Calculated properties

Task: estimate the MACE-MPA-0 (machine-learned potential) result for Hg2Mg2STe3 (space group Pmm2).
Answer: volume per atom 33.2 A^3/atom

Task: estimate the LDA result for Ag2In2SeS3 (space group Pm) (remark: doubtful: it includes the strain energy of another functional's geometry).
Answer: mixing energy relative to AgInS2 and AgInSe2 in the Pmn21 structure 0.526 meV/atom

Task: estimate the PET-OMAD-S (machine-learned potential) result for ScInN2 (space group Pmmn) (-3% uniaxial strain along [001]).
Answer: volume per atom 11.7 A^3/atom

Q: What does r²SCAN give for KZnSO4F (space group C2/c) (remark: without LO-TO splitting)?
A: The highest-frequency Γ mode without LO–TO splitting is 1138 1/cm.

Q: What does LDA give for MgV4InN2 (space group P-6m2) (remark: doubtful: it includes the strain energy of another functional's geometry)?
A: The E_f is -0.93 eV per atom.

Q: What does r2SCAN+rVV10 give for WNi3 (space group I4/mmm) (remark: doubtful)?
A: The intraband plasma energy for polarisation parallel to the c axis is 2.616 eV.

Q: What does HSE give for Ga7N3Sb2As2 (space group P1)?
A: The E_f is -0.13 eV per atom.

Q: What does r²SCAN give for HfSc2O5 (space group C2/c) (constrained to the Lu2HfO5 lattice)?
A: The lowest q = 0 optical phonon frequency ν_opt (minus sign if imaginary) is 90.51 1/cm, the one-third of the trace of the high-frequency dielectric tensor is 4.250 and the polarization-averaged long-wavelength refractive index is 2.062.

Q: What does GGA-PBEsol give for RuPtZr2Si2 (space group Pmn21)?
A: The elastic Debye temperature θ_D is 444.7 K.

When unstrained TaSe2 (3R, R-3m) is measured, a = 3.428, c = 19.1 Å (phase reported at Ta excess x 0.03-0.25). When unstrained TaSe2 (CdCl2 type, R-3m) is measured, the density is 8.593 g/cm³ (powder, X-ray density).
Q: What does r2SCAN+D3(BJ) give for TaSe2 (space group R-3m) (uniaxial strain ε = -1.5% along [11-20])?
A: The lattice constant c is 19.27 angstrom, the density is 8.461 g cm⁻³, the mean nearest-neighbour (NN) spacing is 2.584 angstrom, the shortest Se nearest-neighbour distance is 2.584 angstrom, the distance from selenium to the furthest atom in its first coordination sphere is 2.592 angstrom and the strain averaged over the two transverse directions is 0.261 %.

In the lab, LiCl (Fm-3m) shows a highest zone-centre phonon of 201 cm⁻¹ (film, far-infrared transmission).
Q: What does GGA-PBEsol give for LiCl (space group F-43m) (remark: without LO-TO splitting)?
A: The highest-frequency Γ mode without LO–TO splitting is 326 1/cm.

Task: estimate the optB86b-vdW result for TeSe2 (space group C2/m) (uniaxial strain ε = +1% along [001]) (remark: doubtful: it relaxed to a cell whose proportions differ from the given one's by over 8%).
Answer: lowest q = 0 optical phonon frequency ν_opt (minus sign if imaginary) -66.69 1/cm